At the r2SCAN meta-GGA level, half-Heusler TiPtGe shows a lattice thermal conductivity along the a axis at 300 K from the Boltzmann transport equation with r2SCAN of 27.06 W/m-K, a phonon thermal conductivity along b at 300 K from r²SCAN Boltzmann transport calculations of 27.06 W/m-K, a κ_L along c at 300 K (r2SCAN-BTE) of 27.06 W/m-K, a Λ at κ_cum/κ_L = 0.5 (r2SCAN phonon BTE, 300 K) of 168.0 nm, a direction-averaged phonon thermal conductivity of the isotopically pure crystal at 300 K from the Boltzmann transport equation with r2SCAN of 27.96 W/m-K and a four-phonon scattering rate of heat-carrying phonons normalized to their total rate at 300 K (Boltzmann equation, r2SCAN functional) of 3.0 %.

According to r2SCAN meta-GGA, Na2BaSi2O6 (space group P21) has a lattice thermal conductivity along the a axis at 300 K from the Boltzmann transport equation with r2SCAN of 0.98 W/m-K, a phonon thermal conductivity along b at 300 K from r²SCAN Boltzmann transport calculations of 2.17 W/m-K, a κ_L along c at 300 K (r2SCAN-BTE) of 1.26 W/m-K, a Λ at κ_cum/κ_L = 0.5 (r2SCAN phonon BTE, 300 K) of 6.3 nm, a direction-averaged phonon thermal conductivity of the isotopically pure crystal at 300 K from the Boltzmann transport equation with r2SCAN of 1.48 W/m-K and a four-phonon scattering rate of heat-carrying phonons normalized to their total rate at 300 K (Boltzmann equation, r2SCAN functional) of 19.0 %.

At the r2SCAN meta-GGA level, CuGa2AsSe2 (space group I-4m2, No. 119) shows a lattice thermal conductivity along the a axis at 300 K from the Boltzmann transport equation with r2SCAN of 10.72 W/m-K, a phonon thermal conductivity along b at 300 K from r²SCAN Boltzmann transport calculations of 10.72 W/m-K, a κ_L along c at 300 K (r2SCAN-BTE) of 7.19 W/m-K, a Λ at κ_cum/κ_L = 0.5 (r2SCAN phonon BTE, 300 K) of 123.4 nm, a direction-averaged phonon thermal conductivity of the isotopically pure crystal at 300 K from the Boltzmann transport equation with r2SCAN of 9.67 W/m-K and a four-phonon scattering rate of heat-carrying phonons normalized to their total rate at 300 K (Boltzmann equation, r2SCAN functional) of 13.3 %.

According to r2SCAN meta-GGA, FeSi-type RuSi (space group P213) has a lattice thermal conductivity along the a axis at 300 K from the Boltzmann transport equation with r2SCAN of 15.94 W/m-K, a phonon thermal conductivity along b at 300 K from r²SCAN Boltzmann transport calculations of 15.94 W/m-K, a κ_L along c at 300 K (r2SCAN-BTE) of 15.94 W/m-K, a Λ at κ_cum/κ_L = 0.5 (r2SCAN phonon BTE, 300 K) of 72.5 nm, a direction-averaged phonon thermal conductivity of the isotopically pure crystal at 300 K from the Boltzmann transport equation with r2SCAN of 16.60 W/m-K and a four-phonon scattering rate of heat-carrying phonons normalized to their total rate at 300 K (Boltzmann equation, r2SCAN functional) of 3.6 %.

Experimentally, La3Cu3Sb4 (I-43d) has a thermal conductivity of 2.5 W/(m K) (300 K, less the electrons' part). At the r2SCAN meta-GGA level, La3Cu3Sb4 (space group I-43d, No. 220) shows a lattice thermal conductivity along the a axis at 300 K from the Boltzmann transport equation with r2SCAN of 2.42 W/m-K, a phonon thermal conductivity along b at 300 K from r²SCAN Boltzmann transport calculations of 2.42 W/m-K, a κ_L along c at 300 K (r2SCAN-BTE) of 2.42 W/m-K, a Λ at κ_cum/κ_L = 0.5 (r2SCAN phonon BTE, 300 K) of 19.8 nm, a four-phonon scattering rate of heat-carrying phonons normalized to their total rate at 300 K (Boltzmann equation, r2SCAN functional) of 7.9 % and a r2SCAN Boltzmann-transport lattice thermal conductivity κ_l along the best-conducting direction at 300 K of 2.42 W/m-K.

According to r2SCAN meta-GGA, TiGeO4 (space group Cmmm, No. 65) has a lattice thermal conductivity along the a axis at 300 K from the Boltzmann transport equation with r2SCAN of 12.61 W/m-K, a phonon thermal conductivity along b at 300 K from r²SCAN Boltzmann transport calculations of 16.23 W/m-K, a κ_L along c at 300 K (r2SCAN-BTE) of 27.50 W/m-K, a Λ at κ_cum/κ_L = 0.5 (r2SCAN phonon BTE, 300 K) of 22.7 nm, a direction-averaged phonon thermal conductivity of the isotopically pure crystal at 300 K from the Boltzmann transport equation with r2SCAN of 19.08 W/m-K and a four-phonon scattering rate of heat-carrying phonons normalized to their total rate at 300 K (Boltzmann equation, r2SCAN functional) of 7.2 %.

According to r2SCAN meta-GGA, AgZn2GaSe4 (space group I-42m, No. 121) has a lattice thermal conductivity along the a axis at 300 K from the Boltzmann transport equation with r2SCAN of 3.00 W/m-K, a phonon thermal conductivity along b at 300 K from r²SCAN Boltzmann transport calculations of 3.00 W/m-K, a κ_L along c at 300 K (r2SCAN-BTE) of 2.80 W/m-K, a Λ at κ_cum/κ_L = 0.5 (r2SCAN phonon BTE, 300 K) of 51.8 nm, a direction-averaged phonon thermal conductivity of the isotopically pure crystal at 300 K from the Boltzmann transport equation with r2SCAN of 2.96 W/m-K and a four-phonon scattering rate of heat-carrying phonons normalized to their total rate at 300 K (Boltzmann equation, r2SCAN functional) of 22.9 %.

At the r2SCAN meta-GGA level, M-YTaO4 (space group C2/c) shows a lattice thermal conductivity along the a axis at 300 K from the Boltzmann transport equation with r2SCAN of 6.45 W/m-K, a phonon thermal conductivity along b at 300 K from r²SCAN Boltzmann transport calculations of 4.37 W/m-K, a κ_L along c at 300 K (r2SCAN-BTE) of 6.35 W/m-K, a Λ at κ_cum/κ_L = 0.5 (r2SCAN phonon BTE, 300 K) of 22.2 nm, a direction-averaged phonon thermal conductivity of the isotopically pure crystal at 300 K from the Boltzmann transport equation with r2SCAN of 5.64 W/m-K and a four-phonon scattering rate of heat-carrying phonons normalized to their total rate at 300 K (Boltzmann equation, r2SCAN functional) of 5.1 %.

At the r2SCAN meta-GGA level, Cu4ZrTe4 (space group I-42m, No. 121) shows a lattice thermal conductivity along the a axis at 300 K from the Boltzmann transport equation with r2SCAN of 3.16 W/m-K, a phonon thermal conductivity along b at 300 K from r²SCAN Boltzmann transport calculations of 3.16 W/m-K, a κ_L along c at 300 K (r2SCAN-BTE) of 2.43 W/m-K, a Λ at κ_cum/κ_L = 0.5 (r2SCAN phonon BTE, 300 K) of 47.4 nm, a direction-averaged phonon thermal conductivity of the isotopically pure crystal at 300 K from the Boltzmann transport equation with r2SCAN of 2.94 W/m-K and a four-phonon scattering rate of heat-carrying phonons normalized to their total rate at 300 K (Boltzmann equation, r2SCAN functional) of 10.0 %.

At the r2SCAN+rVV10 level, Zn3BeTe4 (space group P-43m) shows a lattice thermal conductivity along the a axis at 300 K from the Boltzmann transport equation with r2SCAN of 16.46 W/m-K, a phonon thermal conductivity along b at 300 K from r²SCAN Boltzmann transport calculations of 16.46 W/m-K, a κ_L along c at 300 K (r2SCAN-BTE) of 16.46 W/m-K, a Λ at κ_cum/κ_L = 0.5 (r2SCAN phonon BTE, 300 K) of 300.2 nm, a direction-averaged phonon thermal conductivity of the isotopically pure crystal at 300 K from the Boltzmann transport equation with r2SCAN of 17.30 W/m-K and a four-phonon scattering rate of heat-carrying phonons normalized to their total rate at 300 K (Boltzmann equation, r2SCAN functional) of 15.0 %.

At the r2SCAN meta-GGA level, RaSb2O6 (space group Cmcm) shows a lattice thermal conductivity along the a axis at 300 K from the Boltzmann transport equation with r2SCAN of 9.14 W/m-K, a phonon thermal conductivity along b at 300 K from r²SCAN Boltzmann transport calculations of 4.26 W/m-K, a κ_L along c at 300 K (r2SCAN-BTE) of 4.53 W/m-K, a Λ at κ_cum/κ_L = 0.5 (r2SCAN phonon BTE, 300 K) of 27.9 nm, a direction-averaged phonon thermal conductivity of the isotopically pure crystal at 300 K from the Boltzmann transport equation with r2SCAN of 5.99 W/m-K and a four-phonon scattering rate of heat-carrying phonons normalized to their total rate at 300 K (Boltzmann equation, r2SCAN functional) of 6.3 %.

At the r2SCAN meta-GGA level, monazite-type praseodymium orthovanadate shows a lattice thermal conductivity along the a axis at 300 K from the Boltzmann transport equation with r2SCAN of 2.62 W/m-K, a phonon thermal conductivity along b at 300 K from r²SCAN Boltzmann transport calculations of 2.39 W/m-K, a κ_L along c at 300 K (r2SCAN-BTE) of 2.51 W/m-K, a Λ at κ_cum/κ_L = 0.5 (r2SCAN phonon BTE, 300 K) of 12.8 nm, a direction-averaged phonon thermal conductivity of the isotopically pure crystal at 300 K from the Boltzmann transport equation with r2SCAN of 2.39 W/m-K and a four-phonon scattering rate of heat-carrying phonons normalized to their total rate at 300 K (Boltzmann equation, r2SCAN functional) of 11.5 %.

According to r2SCAN meta-GGA, Cu2MgSiTeSe3 (space group Cm, No. 8) has a lattice thermal conductivity along the a axis at 300 K from the Boltzmann transport equation with r2SCAN of 4.24 W/m-K, a phonon thermal conductivity along b at 300 K from r²SCAN Boltzmann transport calculations of 4.77 W/m-K, a κ_L along c at 300 K (r2SCAN-BTE) of 4.11 W/m-K, a Λ at κ_cum/κ_L = 0.5 (r2SCAN phonon BTE, 300 K) of 143.3 nm, a direction-averaged phonon thermal conductivity of the isotopically pure crystal at 300 K from the Boltzmann transport equation with r2SCAN of 4.44 W/m-K and a four-phonon scattering rate of heat-carrying phonons normalized to their total rate at 300 K (Boltzmann equation, r2SCAN functional) of 13.6 %.

As measured, AlSb (F-43m) has a thermal conductivity of 0.57 W/(cm K), or 57 W/(m K) (300 K, lattice part) and a thermal conductivity of 57 W/(m K) (zincblende, 298 K). According to r2SCAN meta-GGA, AlSb (space group F-43m) has a lattice thermal conductivity along the a axis at 300 K from the Boltzmann transport equation with r2SCAN of 60.94 W/m-K, a phonon thermal conductivity along b at 300 K from r²SCAN Boltzmann transport calculations of 60.94 W/m-K, a κ_L along c at 300 K (r2SCAN-BTE) of 60.94 W/m-K, a Λ at κ_cum/κ_L = 0.5 (r2SCAN phonon BTE, 300 K) of 341.7 nm, a direction-averaged phonon thermal conductivity of the isotopically pure crystal at 300 K from the Boltzmann transport equation with r2SCAN of 64.42 W/m-K and a four-phonon scattering rate of heat-carrying phonons normalized to their total rate at 300 K (Boltzmann equation, r2SCAN functional) of 24.1 %.

According to r2SCAN+rVV10, BiInSe3 (space group R3m, No. 160) has a lattice thermal conductivity along the a axis at 300 K from the Boltzmann transport equation with r2SCAN of 1.22 W/m-K, a phonon thermal conductivity along b at 300 K from r²SCAN Boltzmann transport calculations of 1.22 W/m-K, a κ_L along c at 300 K (r2SCAN-BTE) of 0.47 W/m-K, a Λ at κ_cum/κ_L = 0.5 (r2SCAN phonon BTE, 300 K) of 12.6 nm, a direction-averaged phonon thermal conductivity of the isotopically pure crystal at 300 K from the Boltzmann transport equation with r2SCAN of 0.97 W/m-K and a four-phonon scattering rate of heat-carrying phonons normalized to their total rate at 300 K (Boltzmann equation, r2SCAN functional) of 11.2 %.

According to r2SCAN meta-GGA, CuZn2GaS4 (space group I-42m) has a lattice thermal conductivity along the a axis at 300 K from the Boltzmann transport equation with r2SCAN of 15.75 W/m-K, a phonon thermal conductivity along b at 300 K from r²SCAN Boltzmann transport calculations of 15.75 W/m-K, a κ_L along c at 300 K (r2SCAN-BTE) of 16.87 W/m-K, a Λ at κ_cum/κ_L = 0.5 (r2SCAN phonon BTE, 300 K) of 308.7 nm, a direction-averaged phonon thermal conductivity of the isotopically pure crystal at 300 K from the Boltzmann transport equation with r2SCAN of 16.36 W/m-K and a four-phonon scattering rate of heat-carrying phonons normalized to their total rate at 300 K (Boltzmann equation, r2SCAN functional) of 15.0 %.

At the r2SCAN+rVV10 level, ZnIn3AsSe4 (space group P1, No. 1) shows a lattice thermal conductivity along the a axis at 300 K from the Boltzmann transport equation with r2SCAN of 4.38 W/m-K, a phonon thermal conductivity along b at 300 K from r²SCAN Boltzmann transport calculations of 5.00 W/m-K, a κ_L along c at 300 K (r2SCAN-BTE) of 5.08 W/m-K, a Λ at κ_cum/κ_L = 0.5 (r2SCAN phonon BTE, 300 K) of 103.0 nm, a direction-averaged phonon thermal conductivity of the isotopically pure crystal at 300 K from the Boltzmann transport equation with r2SCAN of 4.94 W/m-K and a four-phonon scattering rate of heat-carrying phonons normalized to their total rate at 300 K (Boltzmann equation, r2SCAN functional) of 9.3 %.

At the r2SCAN meta-GGA level, Zr3MoN6 (space group Cmc2_1, No. 36) shows a lattice thermal conductivity along the a axis at 300 K from the Boltzmann transport equation with r2SCAN of 7.49 W/m-K, a phonon thermal conductivity along b at 300 K from r²SCAN Boltzmann transport calculations of 5.02 W/m-K, a κ_L along c at 300 K (r2SCAN-BTE) of 7.84 W/m-K, a Λ at κ_cum/κ_L = 0.5 (r2SCAN phonon BTE, 300 K) of 42.5 nm, a direction-averaged phonon thermal conductivity of the isotopically pure crystal at 300 K from the Boltzmann transport equation with r2SCAN of 6.86 W/m-K and a four-phonon scattering rate of heat-carrying phonons normalized to their total rate at 300 K (Boltzmann equation, r2SCAN functional) of 3.0 %.

According to r2SCAN meta-GGA, Al6Ge5 (space group R-3c, No. 167) has a lattice thermal conductivity along the a axis at 300 K from the Boltzmann transport equation with r2SCAN of 6.21 W/m-K, a phonon thermal conductivity along b at 300 K from r²SCAN Boltzmann transport calculations of 6.21 W/m-K, a κ_L along c at 300 K (r2SCAN-BTE) of 7.02 W/m-K, a Λ at κ_cum/κ_L = 0.5 (r2SCAN phonon BTE, 300 K) of 204.7 nm, a direction-averaged phonon thermal conductivity of the isotopically pure crystal at 300 K from the Boltzmann transport equation with r2SCAN of 6.58 W/m-K and a r2SCAN four-phonon scattering fraction for heat-carrying modes at 300 K of 8.67 %.

According to r2SCAN meta-GGA, Y3AlO6 (space group Cmc2_1, No. 36) has a lattice thermal conductivity along the a axis at 300 K from the Boltzmann transport equation with r2SCAN of 5.30 W/m-K, a phonon thermal conductivity along b at 300 K from r²SCAN Boltzmann transport calculations of 4.02 W/m-K, a κ_L along c at 300 K (r2SCAN-BTE) of 6.57 W/m-K, a Λ at κ_cum/κ_L = 0.5 (r2SCAN phonon BTE, 300 K) of 40.9 nm, a direction-averaged phonon thermal conductivity of the isotopically pure crystal at 300 K from the Boltzmann transport equation with r2SCAN of 5.30 W/m-K and a four-phonon scattering rate of heat-carrying phonons normalized to their total rate at 300 K (Boltzmann equation, r2SCAN functional) of 5.4 %.

According to r2SCAN meta-GGA, NaLaScSbO6 (space group Pc, No. 7) has a lattice thermal conductivity along the a axis at 300 K from the Boltzmann transport equation with r2SCAN of 3.55 W/m-K, a phonon thermal conductivity along b at 300 K from r²SCAN Boltzmann transport calculations of 3.33 W/m-K, a κ_L along c at 300 K (r2SCAN-BTE) of 3.64 W/m-K, a Λ at κ_cum/κ_L = 0.5 (r2SCAN phonon BTE, 300 K) of 46.8 nm, a direction-averaged phonon thermal conductivity of the isotopically pure crystal at 300 K from the Boltzmann transport equation with r2SCAN of 3.51 W/m-K and a four-phonon scattering rate of heat-carrying phonons normalized to their total rate at 300 K (Boltzmann equation, r2SCAN functional) of 6.8 %.

At the r2SCAN+rVV10 level, BiGa2S4 (space group P4/nnc) shows a lattice thermal conductivity along the a axis at 300 K from the Boltzmann transport equation with r2SCAN of 3.47 W/m-K, a phonon thermal conductivity along b at 300 K from r²SCAN Boltzmann transport calculations of 3.47 W/m-K, a κ_L along c at 300 K (r2SCAN-BTE) of 7.53 W/m-K, a Λ at κ_cum/κ_L = 0.5 (r2SCAN phonon BTE, 300 K) of 63.8 nm, a direction-averaged phonon thermal conductivity of the isotopically pure crystal at 300 K from the Boltzmann transport equation with r2SCAN of 4.95 W/m-K and a four-phonon scattering rate of heat-carrying phonons normalized to their total rate at 300 K (Boltzmann equation, r2SCAN functional) of 6.4 %.

At the r2SCAN meta-GGA level, ordered ZnTe0.25Se0.75 (space group R3m, No. 160) shows a lattice thermal conductivity along the a axis at 300 K from the Boltzmann transport equation with r2SCAN of 12.49 W/m-K, a phonon thermal conductivity along b at 300 K from r²SCAN Boltzmann transport calculations of 12.49 W/m-K, a κ_L along c at 300 K (r2SCAN-BTE) of 9.85 W/m-K, a Λ at κ_cum/κ_L = 0.5 (r2SCAN phonon BTE, 300 K) of 109.0 nm, a direction-averaged phonon thermal conductivity of the isotopically pure crystal at 300 K from the Boltzmann transport equation with r2SCAN of 12.14 W/m-K and a r2SCAN four-phonon scattering fraction for heat-carrying modes at 300 K of 15.6 %.

According to r2SCAN meta-GGA, BiAl2S4 (space group P4/nnc, No. 126) has a lattice thermal conductivity along the a axis at 300 K from the Boltzmann transport equation with r2SCAN of 4.02 W/m-K, a phonon thermal conductivity along b at 300 K from r²SCAN Boltzmann transport calculations of 4.02 W/m-K, a κ_L along c at 300 K (r2SCAN-BTE) of 8.29 W/m-K, a Λ at κ_cum/κ_L = 0.5 (r2SCAN phonon BTE, 300 K) of 66.5 nm, a direction-averaged phonon thermal conductivity of the isotopically pure crystal at 300 K from the Boltzmann transport equation with r2SCAN of 5.49 W/m-K and a four-phonon scattering rate of heat-carrying phonons normalized to their total rate at 300 K (Boltzmann equation, r2SCAN functional) of 7.0 %.